Simulation summary

We ran LDA on TaNbMo₂Ni₁₂ (space group Pmm2, no. 25) and found that its E_form is -0.3 eV atom⁻¹.
We ran optB88-vdW on Cs₂ZrWCl₆ (space group P3̄m1, no. 164) and found that its E_form is -1.7 eV atom⁻¹.
When TaGe (space group P6₃/mmc, no. 194) is calculated with rev-vdW-DF2 (remark: doubtful: it includes the strain energy of another functional's geometry), the E_form is -0.1 eV atom⁻¹.
We ran PET-OMat-S (machine-learned potential) on LiAuPbAl (space group F4̄3m, no. 216) and found that its E_form is 0.0 eV atom⁻¹.
We ran PBEsol on CdSn₃O₄ (space group P4mm, no. 99) (remark: doubtful: it includes the strain energy of another functional's geometry) and found that its E_form is -1.1 eV atom⁻¹.
When Hf₂Ti₂VN₅ (space group C2/m, no. 12) is calculated with PBEsol, the E_form is -1.8 eV atom⁻¹.
In the lab, AuI (P42/ncm) shows a formation enthalpy of 0.2 kcal/mol (298 K). We ran PBEsol on AuI (space group P6₃mc, no. 186) and found that its E_form is 0.0 eV atom⁻¹.
We ran r2SCAN on MoReS₂Se₂ (space group P6̄m2, no. 187) (remark: doubtful: it includes the strain energy of another functional's geometry) and found that its E_form is -0.5 eV atom⁻¹.
We ran LDA on LaAlPAs (space group P3m1, no. 156) and found that its E_form is -0.5 eV atom⁻¹.
When Sb₂GaAs₃ (space group I4̄m2, no. 119) is calculated with PBE, the E_form is 0.1 eV atom⁻¹.
We ran PBEsol on Sc₃In₂N₅ (space group I4/mmm, no. 139) and found that its E_form is -1.2 eV atom⁻¹.
When TaSiC2 (space group P3m1) is calculated with LDA (remark: doubtful: it includes the strain energy of another functional's geometry), the E_form is 0.0 eV atom⁻¹.
We ran PBEsol on Ga₂SeS (space group Pmn2₁, no. 31) and found that its E_form is -0.5 eV atom⁻¹.
When K2MoO4 (C2/m) is measured, the formation enthalpy is -1497.9 kJ/mol. When K2MoO4 (space group Fd-3m) is calculated with PBE, the E_form is -2.2 eV atom⁻¹.
When InAl2AsSb2 (space group P3m1) is calculated with LDA, the E_form is -0.2 eV atom⁻¹.
We ran revPBE on Sc₂AlN₃ (space group Cm, no. 8) (remark: doubtful: it includes the strain energy of another functional's geometry) and found that its E_form is -1.6 eV atom⁻¹.
We ran PBE on MoFeP₂ (space group P3̄m1, no. 164) and found that its E_form is -0.5 eV atom⁻¹.
When Hf₃TiO₈ (space group Amm2, no. 38) is calculated with r2SCAN (remark: doubtful: it includes the strain energy of another functional's geometry), the E_form is -3.6 eV atom⁻¹.
We ran SevenNet-l3i5 (machine-learned potential) on In2Ga3AlSb6 (space group P3m1) and found that its E_form is -0.1 eV atom⁻¹.
We ran PET-OMAD-S (machine-learned potential) on ZrPt₃Se₅Te₃ (space group P3m1, no. 156) (remark: doubtful: it includes the strain energy of another functional's geometry) and found that its E_form is -0.6 eV atom⁻¹.
We ran PBEsol on TiZr₃O₈ (space group P4̄m2, no. 115) (remark: doubtful: it includes the strain energy of another functional's geometry) and found that its E_form is -3.4 eV atom⁻¹.
Experiment gives HfTiO4 (orthorhombic alpha-PbO2 type, disordered, Pbcn) a formation enthalpy of -2034 kJ/mol (powder, 298 K, oxide-melt solution calorimetry with tabulated oxide enthalpies). When HfTiO₄ (space group C2/m, no. 12) (C2/m order with 25% unlike pairs) is calculated with PBE, the E_form is -3.2 eV atom⁻¹.
When MoAg (space group Cmmm, no. 65) is calculated with PBE, the E_form is 0.5 eV atom⁻¹.
We ran PET-OMAD-S (machine-learned potential) on Ti₃Pb (space group P6₃/mmc, no. 194) and found that its E_form is -0.1 eV atom⁻¹.